DFT results

Compound, Symmetry, Case, experimental value, Functional, Result
Zr3Mo, "Immm, orthorhombic", -, -, OFR2, average DOS within approximately ±0.2 eV of the Fermi level 1.054 states/eV per atom; mean carrier speed at the Fermi energy 3.630 10⁵ m/s
Pb3CdSnS5, "R3m, rhombohedral", -, -, PET-OMat-S (machine-learned potential), average volume per atom 25.3 Å³/atom
Sc3CoIn2, "P4/mmm, tetragonal", under biaxial strain of +2.4% in the (110) plane, -, BEEF-vdW, average DOS within approximately ±0.2 eV of the Fermi level 0.547 states/eV per atom; highest spin moment of any atom 1.075 Bohr magnetons; half-trace of the in-plane stress tensor (compression negative) 2.936 GPa
Ba2SrWO6, "Fm-3m, cubic", -, -, HSE06 hybrid DFT, theoretical direct band gap 4.323 eV
CdPt5P, "P4/mmm, tetragonal", -, -, HSE06 hybrid DFT, lowest optical phonon frequency at Γ (imaginary shown as negative) 58.28 1/cm
Cu4Mg2SiGeS8, "Pm, monoclinic", -, -, SevenNet-l3i5 (machine-learned potential), lowest optical phonon frequency at Γ (imaginary shown as negative) 55.04 1/cm
Zn2Hg2SeTe3, "P3m1, trigonal", -, -, r2SCAN meta-GGA, formation energy -0.37 eV/atom
Lu2Sc2S4BrCl3, "Fmm2, orthorhombic", -, -, r2SCAN+D3(BJ), average distance from Cl to its 2 nearest neighbors 2.538 Å
In2GaBP4, "Pmm2, orthorhombic", -, -, r2SCAN meta-GGA, formation energy -0.21 eV/atom
Al4NAs3, "Amm2, orthorhombic", under biaxial strain of +2% in the (010) plane, -, PET-OMAD-S (machine-learned potential), average volume per atom 19.7 Å³/atom
orthorhombic osmium diboride, -, at p = 6 GPa, OsB2 (Pmmn) at ambient pressure: volume = 9.18 Å³/atom (diffraction), revTPSS, average volume per atom 8.9 Å³/atom
β-silicon nitride, -, -1% [0001] uniaxial strain, "unstrained Si3N4 (P63/m): a = 7.609, c = 2.908 Å (diffraction); unstrained Si3N4 (β, P63/m): density = 3200 kg/m³", r2SCAN meta-GGA, a 7.619 Å; unit-cell edge length c 2.877 Å; crystallographic density D_x 3.221 g/cm^3; average nearest-neighbour interatomic distance 1.729 Å; shortest Si–neighbor distance in the first coordination shell 1.729 Å; longest center-to-vertex distance in the Si coordination polyhedron 1.734 Å